{"formula": "SrAu2O4", "sg": "I41/a", "xc": "rSCAN", "remark": "doubtful", "hole effective mass (harmonic mean over directions) [m₀]": 3.290}
{"formula": "Fe7Mn", "sg": "No. 65", "case": "-0.5% (010) biaxial strain", "xc": "DFT-PBEsol", "a-axis lattice constant [Å]": 2.764, "unit-cell edge length b [Å]": 3.946, "c-axis lattice parameter [Å]": 15.74, "crystal density [g/cm3]": 8.627, "nearest-neighbor distance averaged over all atoms [Å]": 2.402, "shortest Mn–neighbor distance in the first coordination shell [Å]": 2.397}
{"formula": "Au3IrN", "sg": "No. 221", "xc": "revPBE", "E_f [eV per atom]": 1.21}
{"formula": "moly disulfide", "case": "free-standing 2D crystal, biaxial in-plane strain ε = +0.8%", "xc": "SevenNet-l3i5 (machine-learned potential)", "lowest Γ-point phonon frequency excluding acoustic modes (imaginary reported as negative) [cm^-1]": 243.9}
{"formula": "TiAl3-type Ga3Ta", "case": "under 3 GPa", "xc": "DFT-PBE", "relative volume variation [%]": -2.173}
{"formula": "aluminum monophosphide", "sg": "No. 166", "xc": "PBE+D3(BJ)", "electron effective mass m* [m₀]": 0.21}
{"formula": "Al3Mg5", "sg": "No. 5", "xc": "DFT (LDA)", "DOS near EF (about ±0.2 eV) [states/eV per atom]": 0.429}
{"formula": "Si4TaV", "sg": "No. 3", "case": "-1% (100) biaxial strain", "xc": "PET-OMAD-S (machine-learned potential)", "total energy per atom referenced to zero strain [meV per atom]": 3.649, "average of the two in-plane principal stresses (tension taken as positive) [GPa]": -4.428}
{"formula": "rutile germanium(IV) oxide", "case": "+1.5% axial strain in the [110] direction", "xc": "rigid-ion Morse (force field)", "total energy per atom referenced to zero strain [meV per atom]": 2.746, "uniaxial tensile stress (negative in compression) [GPa]": 6.128}
{"formula": "cubic perovskite lanthanum scandium oxide", "sg": "No. 221", "xc": "DFT-r2SCAN", "calculated minimum direct band gap [eV]": 3.261, "measured": "LaScO3 (Pnma): band gap 6.0 eV (onset of optical conductivity)"}
{"formula": "ScTlS2", "sg": "P63/mmc", "xc": "DFT (LDA)", "hole effective mass (harmonic mean over directions) [m₀]": 0.293}
{"formula": "RbBiO2", "sg": "R-3m", "xc": "DFT-PBEsol", "elastic-constant Debye temperature TD [K]": 286.0}
{"formula": "rock-salt CdS", "sg": "Fm-3m", "xc": "GW (G0W0 from PBE)", "calculated band gap [eV]": 1.23, "measured": "CdS (P63mc): band gap 2.4 eV (bulk)"}
{"formula": "TiSnS4", "sg": "P-3m1", "xc": "DFT (LDA)", "lowest Γ-point phonon frequency excluding acoustic modes (imaginary reported as negative) [cm^-1]": 33.85}
{"formula": "Ba3O9SrTa2", "sg": "No. 164", "case": "-1% (11-20) biaxial strain", "xc": "DFT-PBEsol", "hole effective mass (harmonic mean over directions) [m₀]": 1.491, "total energy per atom referenced to zero strain [meV per atom]": 2.018, "average of the two in-plane principal stresses (tension taken as positive) [GPa]": -1.939}
{"formula": "BaO6SrZr2", "sg": "No. 44", "xc": "DFT-PBEsol", "calculated band gap [eV]": 3.49}
{"formula": "ZrP2", "sg": "P6/mmm", "xc": "DFT (LDA)", "DOS near EF (about ±0.2 eV) [states/eV per atom]": 0.601, "average Fermi velocity [10⁵ m/s]": 6.814}
{"formula": "CrMoN2", "sg": "Pmm2", "case": "-1% biaxial strain in the (001) plane", "xc": "DFT-PBE", "DOS near EF (about ±0.2 eV) [states/eV per atom]": 0.637, "average Fermi velocity [10⁵ m/s]": 3.405, "total energy per atom referenced to zero strain [meV per atom]": 4.715, "average of the two in-plane principal stresses (tension taken as positive) [GPa]": -8.162}
{"formula": "tungsten(IV) oxide", "sg": "No. 160", "xc": "LAK", "calculated band gap [eV]": 1.05}
{"formula": "LaCoO3", "sg": "Imma", "xc": "DFT-PBEsol", "longest center-to-vertex distance in the Co coordination polyhedron [Å]": 1.923}
{"formula": "CsCuNa2Se2", "sg": "No. 99", "xc": "PET-MAD-S 1.6+D3(BJ) (machine-learned potential)", "lowest Γ-point phonon frequency excluding acoustic modes (imaginary reported as negative) [cm^-1]": -52.74}
{"formula": "SnSiO4", "sg": "P2", "xc": "HSE06@PBE", "calculated band gap [eV]": 4.53}
{"formula": "Co3Ni4Al4", "sg": "P3m1", "xc": "DFT-PBEsol", "crystal density [g/cm3]": 6.684, "nearest-neighbor distance averaged over all atoms [Å]": 2.361, "a-axis lattice constant [Å]": 3.940, "c-axis lattice parameter [Å]": 9.602, "average distance from the Al site to the atoms in its nearest-neighbour shell [Å]": 2.510}
{"formula": "CHfSiV", "sg": "No. 160", "xc": "r2SCAN+D3(BJ)", "remark": "doubtful: it includes the strain energy of another functional's geometry", "E_f [eV per atom]": -0.55}